Simulation summary

- Rb2S3 (Cmc21), +1% biaxial strain in the (100) plane: PBE a-axis length 7.514 Å, lattice constant b 10.80 Å, lattice constant c 8.019 Å, crystal density 2.726 g/cm³, mean nearest-neighbour distance 2.595 Å, shortest center-to-vertex distance in the Rb coordination polyhedron 3.286 Å [observed: Rb2S3 (Cmc21): a = 7.513, b = 10.375, c = 7.769 Å (diffraction, on the paper's own axes); unstrained Rb2S3 (Cmc21): density = 2.68 g/cm³]
- ordered Si0.5Ge0.5 (I212121): r²SCAN a-axis length 5.547 Å, lattice constant b 5.547 Å, lattice constant c 11.09 Å, crystal density 3.920 g/cm³, mean nearest-neighbour distance 2.381 Å
- PbTiO2S (Amm2): PBE a-axis length 4.942 Å, lattice constant b 5.719 Å, lattice constant c 5.792 Å, crystal density 6.474 g/cm³, mean nearest-neighbour distance 2.127 Å, shortest center-to-vertex distance in the Ti coordination polyhedron 1.782 Å
- Sc2GaIn3N6 (Cm), biaxially strained by -1% in the (100) plane: PBEsol a-axis length 14.13 Å, lattice constant b 3.191 Å, lattice constant c 6.310 Å, crystal density 7.059 g/cm³, mean nearest-neighbour distance 2.215 Å, shortest center-to-vertex distance in the In coordination polyhedron 2.236 Å
- VNbS4 (P-6m2): rVV10 a-axis length 3.301 Å, lattice constant c 12.13 Å, crystal density 3.946 g/cm³, mean nearest-neighbour distance 2.448 Å, shortest center-to-vertex distance in the Nb coordination polyhedron 2.488 Å, maximum distance from Nb to its first-shell neighbors 2.488 Å
- Cu2CoCrO4 (C2/m): PBE+U a-axis length 21.02 Å, lattice constant b 2.911 Å, lattice constant c 5.489 Å, conventional-cell β 99.40 °
- TaNb2N3 (Amm2), +0.75% [100] uniaxial strain: PBEsol a-axis length 2.884 Å, lattice constant b 2.927 Å, lattice constant c 15.21 Å, crystal density 10.57 g/cm³, mean nearest-neighbour distance 2.215 Å, shortest center-to-vertex distance in the N coordination polyhedron 2.206 Å
- RuFe2Pd (P4/mmm), P = 6 GPa: PBEsol (remark: doubtful) a-axis length 2.989 Å, lattice constant c 5.636 Å, crystal density 10.52 g/cm³, mean nearest-neighbour distance 2.528 Å, shortest center-to-vertex distance in the Pd coordination polyhedron 2.566 Å, maximum distance from Pd to its first-shell neighbors 2.989 Å
- PdGeO2 (R-3m), biaxially strained by +1.2% in the (0001) plane: PBEsol a-axis length 3.015 Å, lattice constant c 18.61 Å, crystal density 7.178 g/cm³, mean nearest-neighbour distance 2.033 Å, shortest center-to-vertex distance in the Ge coordination polyhedron 2.015 Å, maximum distance from Ge to its first-shell neighbors 2.015 Å
- double perovskite Ba2ScNbO6 (Fm-3m): PBE a-axis length 8.308 Å, crystal density 5.889 g/cm³, mean nearest-neighbour distance 2.212 Å [observed: a = 8.234 Å (X-ray powder diffraction)]
- Ba3WV2O9 (P63/mmc): PBE+U a-axis length 5.802 Å, lattice constant c 14.41 Å
- Fe2Co4InAl (R-3m), biaxially strained by +1.2% in the (0001) plane: PBEsol a-axis length 4.108 Å, lattice constant c 19.91 Å, crystal density 8.375 g/cm³, mean nearest-neighbour distance 2.401 Å, shortest center-to-vertex distance in the Co coordination polyhedron 2.373 Å, maximum distance from Co to its first-shell neighbors 3.013 Å
- LiScFe2O4 (P4/mmm), P = 8 GPa: PBE a-axis length 3.706 Å, lattice constant c 5.579 Å, crystal density 4.933 g/cm³, mean nearest-neighbour distance 1.971 Å, shortest center-to-vertex distance in the Fe coordination polyhedron 1.854 Å, maximum distance from Fe to its first-shell neighbors 1.854 Å
- Re3Fe3Pt2 (Amm2), -1.5% [001] uniaxial strain: PBEsol a-axis length 4.240 Å, lattice constant b 5.429 Å, lattice constant c 9.106 Å, crystal density 17.69 g/cm³, mean nearest-neighbour distance 2.522 Å, shortest center-to-vertex distance in the Pt coordination polyhedron 2.578 Å
- β-zinc diphosphide: r²SCAN a-axis length 8.798 Å, lattice constant b 7.259 Å, lattice constant c 7.530 Å, crystal density 3.601 g/cm³, mean nearest-neighbour distance 2.238 Å, conventional-cell β 102.4 ° [observed: a = 8.863, b = 7.288, c = 7.56 Å (on the paper's own axes), density = 3.55 g/cm³ (β, monoclinic)]
- chalcopyrite zinc germanium diphosphide (I-42d): r²SCAN a-axis length 5.444 Å, lattice constant c 10.73 Å, crystal density 4.178 g/cm³, mean nearest-neighbour distance 2.339 Å, shortest center-to-vertex distance in the P coordination polyhedron 2.332 Å, maximum distance from P to its first-shell neighbors 2.360 Å [observed: a = 5.465, c = 10.771 Å (chalcopyrite, 298 K), density = 4.12 g/cm³ (single crystal)]
- ZnIn2S4 (indium zinc sulfide) (Fd-3m), -1.6% [111] uniaxial strain: LDA a-axis length 10.47 Å, crystal density 4.900 g/cm³, mean nearest-neighbour distance 2.400 Å, shortest center-to-vertex distance in the S coordination polyhedron 2.317 Å, maximum distance from S to its first-shell neighbors 2.583 Å, mean transverse strain ε_trans 0.448 % [observed: ZnIn2S4 (spinel, Fd-3m): a = 10.59 Å (prepared at 40 kbar and 670 K, quenched), density = 4.74 g/cm³ (prepared at 40 kbar and 670 K, quenched)]
- Ba2ZrTiO6 (P4/mmm), +1.6% [110] uniaxial strain: r²SCAN a-axis length 4.145 Å, lattice constant c 8.142 Å, crystal density 6.052 g/cm³, mean nearest-neighbour distance 2.187 Å, shortest center-to-vertex distance in the O coordination polyhedron 1.938 Å, maximum distance from O to its first-shell neighbors 2.133 Å
- Na2NiSbF7 (Imma): PBE+U a-axis length 7.675 Å, lattice constant b 10.78 Å, lattice constant c 7.723 Å
- Bi2Te3 (dibismuth tritelluride), 2D slab: PBEsol a-axis length 4.346 Å, mean nearest-neighbour distance 3.080 Å, thickness between the outermost atoms 7.506 Å
- In2GaAlO6 (Cm), +1.6% uniaxial strain along [010]: PBE a-axis length 12.51 Å, lattice constant b 3.290 Å, lattice constant c 6.031 Å, crystal density 5.709 g/cm³, mean nearest-neighbour distance 1.931 Å, shortest center-to-vertex distance in the O coordination polyhedron 1.802 Å
- LaBiS2Cl2 (R3m), P = 6 GPa: PBE a-axis length 4.677 Å, lattice constant c 23.52 Å, crystal density 5.398 g/cm³, mean nearest-neighbour distance 2.785 Å, average nearest-neighbor distance at the 8-coordinate Bi site 2.913 Å
- InBNP (R3m): PBE a-axis length 3.395 Å, lattice constant c 17.02 Å, crystal density 5.004 g/cm³, mean nearest-neighbour distance 1.823 Å
- ordered Hf0.25Zr0.75O2 (P1), biaxially strained by -4.5% in the (001) plane: PBE a-axis length 4.947 Å, lattice constant b 4.995 Å, lattice constant c 5.572 Å, crystal density 7.061 g/cm³, mean nearest-neighbour distance 2.030 Å, shortest center-to-vertex distance in the Zr coordination polyhedron 1.995 Å